crystal & symmetry & system & method & remark & result & experimental value \\
\hline
ordered Mg0.5Cd0.5Te & P-4m2, no. 115 & - & GLLB-SC & - & hole mass (harmonic mean over directions) 0.366 m_e & - \\
URh2Ge2 & P4/nmm, no. 129 & - & PET-OMat-S (machine-learned potential) & not the ground state & volume 17.8 Å³ per atom & - \\
SiN2 & Pa-3 & +2.4% uniaxial strain along [001] & DFT-r2SCAN & - & hole mass (harmonic mean over directions) 0.702 m_e; energy relative to the unstrained cell 8.597 meV/atom; uniaxial stress, positive in tension 15.67 GPa & - \\
AlN & Fm-3m & -0.75% uniaxial strain along [001] & DFT-PBEsol & - & mean electron mass 0.40 electron masses & - \\
Fe6CoGe & P4/mmm & - & DFT-PBEsol & - & volume 11.3 Å³ per atom & - \\
C2H7N3O2 & P-1, no. 2 & - & rVV10 & - & volume 7.8 Å³ per atom & volume = 7.98 Å³/atom (293 K, diffraction) \\
MoPtGa & Cmmm, no. 65 & - & DFT-PBEsol & - & energy of formation -0.23 eV per atom & - \\
K2NiF4-type calcium orthogermanate & - & +0.75% (100) biaxial strain & DFT (LDA) & - & hole mass (harmonic mean over directions) 1.234 m_e & - \\
HfMo3Se2Te6 & P3m1, no. 156 & - & MACE-MPA-0 (machine-learned potential) & doubtful: it includes the strain energy of another functional's geometry & energy of formation -0.49 eV per atom & - \\
ZrPdCuIn & F-43m & - & PET-OMat-S (machine-learned potential) & - & bulk modulus 127 GPa & - \\
Nb2Ir2GaBi & I-42d & on the lattice of Nb2Co2GaBi & DFT-HSE06 & - & calculated band gap 1.05 eV & - \\
C14H8Fe2N6O4S4 & P-1, no. 2 & at a pressure of 4 GPa & DD-RSH-CAM & - & largest spin moment on one atom 3.693 μB & - \\
Ge2Sb2Se5 & P-3m1 & -0.5% uniaxial strain along [1-100] & rev-vdW-DF2 & - & lattice constant a 3.995 Å; lattice constant c 32.76 Å; density 5.729 g/cm³; mean distance to the nearest neighbour 2.770 Å; shortest distance from Ge to its first shell of neighbours 2.640 Å; longest distance from Ge to its first shell of neighbours 2.826 Å & - \\
Au2Sn3 & P63/mmc & - & DFT-PBEsol & - & density of states within about 0.2 eV of the Fermi level 0.437 states/eV per atom & - \\
Sc4PbAsTe2 & P2/m & - & r2SCAN+rVV10 & - & energy of formation -1.24 eV per atom & - \\
Ca5MnSe6 & C2/m, no. 12 & - & DFT-r2SCAN & doubtful & hole mass (harmonic mean over directions) 1.196 m_e & - \\
CaPt3B & P4mm & - & AM05 & - & energy of formation -0.67 eV per atom & - \\
SrCaIr3Rh & R-3m, no. 166 & ordered R-3m structure with 75% unlike-atom pairs & mBEEF & doubtful: it includes the strain energy of another functional's geometry & energy relative to the R3m order -0.900 meV/atom & - \\
stannite Cu2HgSiTe4 & I-42m, no. 121 & +1% [100] uniaxial strain & DFT-PBEsol & - & energy relative to the unstrained cell 0.341 meV/atom; uniaxial stress, positive in tension 0.415 GPa & - \\
HfW4Si3C8 & P3m1, no. 156 & +3% (0001) biaxial strain & DFT-HSE06 & - & calculated band gap 0.00 eV & - \\
RuAg & Pm-3m, no. 221 & - & MS2 & - & volume 15.0 Å³ per atom & - \\
tellurium-I & - & - & DFT-PBEsol & without LO-TO splitting & top optical phonon 126 cm⁻¹ & highest zone-centre phonon = 142 cm⁻¹ (crystalline tellurium, Raman scattering) \\
CdGe2O2Cl2 & C2/m & - & DFT (LDA) & doubtful: it includes the strain energy of another functional's geometry & energy of formation -1.31 eV per atom & - \\
Fe13Ga3 & Amm2, no. 38 & at a pressure of 5 GPa & DFT-PBEsol & - & net moment 1.68 μB per atom & - \\
NbSn2Se2S4 & C2/m & +0.75% biaxial strain in the (001) plane & r2SCAN+D3(BJ) & - & volume 23.7 Å³ per atom & - \\
NiGaSn2O6 & R3, no. 146 & - & DFT-PBEsol & - & net moment 0.14 μB per atom & - \\
Mn2NbB4 & Immm & - & DFT-r2SCAN & - & density of states within about 0.2 eV of the Fermi level 0.254 states/eV per atom; spin polarisation near the Fermi level -26.31 %; largest spin moment on one atom 2.344 μB & - \\
C8H4Sb2 & P21/c & - & rVV10 & - & volume 16.3 Å³ per atom & - \\
HfTiNbSn & P4mm, no. 99 & -1.6% (001) biaxial strain & r2SCAN+SOC & - & volume 19.2 Å³ per atom & - \\
Ge3Si4C3 & R3m & +3% uniaxial strain along [11-20] & PET-OMAD-S (machine-learned potential) & - & volume 15.0 Å³ per atom & - \\
Ge2S3H2 & R-3, no. 148 & - & HSE06+D3 & - & calculated smallest direct gap 3.811 eV & - \\
Sc3TiSn2N2 & P3m1, no. 156 & - & DFT-HSE06 & - & bulk modulus 129 GPa & - \\